Computed values

1. Sc<sub>6</sub>YGaN<sub>8</sub> [P-1, no. 2]: GGA-PBEsol (remark: doubtful: it relaxed to a cell whose proportions differ from the given one's by over 8%) volume per atom 11.4 A^3/atom
2. YAl2Sc4N7 [C2/m]: TPSS calculated energy gap 0.44 eV
3. Si<sub>5</sub>GeC<sub>6</sub> [P31m, no. 157]: GFN1-xTB (tight binding) calculated energy gap 2.83 eV
4. HgCd<sub>2</sub>ZnO<sub>4</sub>(11-20) surface [P3m1, no. 156], 8.7 Å film: GGA-PBEsol calculated energy gap 0.60 eV
5. InAuPdSn(11-20) surface [P3m1, no. 156], 6.3 Å film: GGA-PBE (remark: doubtful: it includes the strain energy of another functional's geometry) specific surface energy 0.72 J/m2
6. InAlN2 [R3m], O substituting for N (next to 1 Al and 3 In), 1 in 14: r²SCAN (remark: doubtful: it includes the strain energy of another functional's geometry) substitution energy -2.03 eV
7. Ag5O6I [R-3c]: PBE+D4 calculated largest E<sub>g</sub> near the Fermi energy 0.251 eV, calculated energy of the lowest unoccupied state relative to the highest occupied state 0.057 eV [experiment: band gap 1.4 eV (optical)]
8. 1T-vanadium ditelluride [P-3m1, no. 164], two-dimensional crystal, 4 layers: PBE+D3(BJ) electron work function 4.60 eV [experiment: VTe2 (P-3m1): work function 4.7 eV (film, 1 layer, (001) face, 300 K, synchrotron photoemission)]
9. cubic lutetium dihydride: r²SCAN a-axis lattice constant 5.004 Å [experiment: a = 5.034 Å (fluorite, 298 K)]
10. Ga3Se2S [Cm]: PBE+D3(BJ) a-axis lattice constant 15.88 Å, unit cell dimension b 3.724 Å, c-axis lattice parameter 11.66 Å, density 4.679 g cm⁻³, mean NN distance 2.426 Å, lattice angle β of the conventional cell 124.7 degrees
11. TiIrSi<sub>2</sub> [Pmc2<sub>1</sub>, no. 26]: MACE-MPA-0 (machine-learned potential) volume per atom 14.0 A^3/atom
12. Sc<sub>2</sub>InAlN<sub>4</sub> [Pmm2, no. 25]: mBJ (remark: doubtful) hole effective mass (harmonic mean over directions) 0.644 m0